Within r2SCAN meta-GGA, SrPt2SnGe (space group P4/nmm) is found to have an a of 4.528 Å, a c lattice constant of 10.35 Å, a theoretical density of 10.47 g/cc and a mean distance to the closest neighbouring atom of 2.715 Å.
μ-Ta7Co6 (+2% [0001] uniaxial strain) was studied in r2SCAN meta-GGA, where its a equals 4.908 Å, its c lattice constant equals 26.56 Å, its theoretical density equals 14.57 g/cc, its mean distance to the closest neighbouring atom equals 2.554 Å, its distance from cobalt to the closest atom in its first coordination shell equals 2.399 Å and its d_max from Co to its first coordination shell equals 3.004 Å.
Experimentally, LiOsF6 (R-3) has a = 5.106, c = 13.611 Å (299 K, synchrotron powder XRD). Within HSE06 hybrid DFT, LiOsF6 (space group R-3, rhombohedral) (remark: doubtful: two programs disagree under PBEsol) is found to have an a of 5.280 Å.
AlB2N3 (space group P-6m2, hexagonal) was studied in r²SCAN+rVV10, where its a equals 2.715 Å, its c lattice constant equals 19.72 Å, its theoretical density equals 2.392 g/cc and its mean distance to the closest neighbouring atom equals 1.587 Å.
NiTa2O6 (space group Cmmm, orthorhombic) was studied in r2SCAN meta-GGA (remark: not the ground state), where its a equals 6.594 Å, its lattice parameter b equals 6.675 Å, its c lattice constant equals 9.287 Å, its theoretical density equals 8.395 g/cc and its mean distance to the closest neighbouring atom equals 1.952 Å.
When PbHfS3 (orthorhombic, Pnma) is measured, the density is 6.84 g/cm³ (X-ray density). PbHfS3 (space group R-3) was studied in HSE06 hybrid DFT, where its a equals 6.665 Å, its c lattice constant equals 19.58 Å, its theoretical density equals 6.372 g/cc, its mean distance to the closest neighbouring atom equals 2.579 Å, its distance from sulfur to the closest atom in its first coordination shell equals 2.513 Å and its d_max from S to its first coordination shell equals 2.568 Å.
Within HSE06 hybrid DFT, ordered Rb0.5K0.5AgTe (space group P-3m1, trigonal) is found to have an a of 4.814 Å, a c lattice constant of 10.12 Å, a theoretical density of 4.868 g/cc and a mean distance to the closest neighbouring atom of 3.103 Å.
Mg2CdZnS4 (space group P3m1) (-1.2% biaxial strain in the (0001) plane) was studied in HSE06 hybrid DFT, where its a equals 3.953 Å, its c lattice constant equals 26.38 Å, its theoretical density equals 3.299 g/cc, its mean distance to the closest neighbouring atom equals 2.417 Å, its distance from zinc to the closest atom in its first coordination shell equals 2.343 Å and its d_max from Zn to its first coordination shell equals 2.401 Å.
Within r2SCAN meta-GGA, AuAgPd2In2 (space group P3m1, trigonal) ((0001) biaxial strain, ε = +1%) is found to have an a of 4.649 Å, a c lattice constant of 5.685 Å, a theoretical density of 11.66 g/cc, a mean distance to the closest neighbouring atom of 2.806 Å, a distance from palladium to the closest atom in its first coordination shell of 2.780 Å and a d_max from Pd to its first coordination shell of 3.393 Å.
Within r2SCAN meta-GGA, NbV2Ge6 (space group C222, orthorhombic) ((010) biaxial strain, ε = -2.25%) is found to have an a of 4.762 Å, a lattice parameter b of 8.481 Å, a c lattice constant of 6.482 Å, a theoretical density of 7.999 g/cc, a mean distance to the closest neighbouring atom of 2.551 Å and a distance from vanadium to the closest atom in its first coordination shell of 2.535 Å.
Cu3AsS2Se2 (space group Fmm2, orthorhombic) ((100) biaxial strain, ε = +1.6%) was studied in r2SCAN meta-GGA, where its a equals 7.486 Å, its lattice parameter b equals 7.826 Å, its c lattice constant equals 10.97 Å, its theoretical density equals 5.041 g/cc, its mean distance to the closest neighbouring atom equals 2.319 Å and its distance from selenium to the closest atom in its first coordination shell equals 2.414 Å.
Within r2SCAN meta-GGA, ordered Sn0.1875Ge0.75Si0.0625 (space group R3m, rhombohedral) ((0001) biaxial strain, ε = -0.8%) is found to have an a of 4.102 Å, a c lattice constant of 81.03 Å, a theoretical density of 5.298 g/cc, a mean distance to the closest neighbouring atom of 2.483 Å, a distance from silicon to the closest atom in its first coordination shell of 2.397 Å and a d_max from Si to its first coordination shell of 2.548 Å.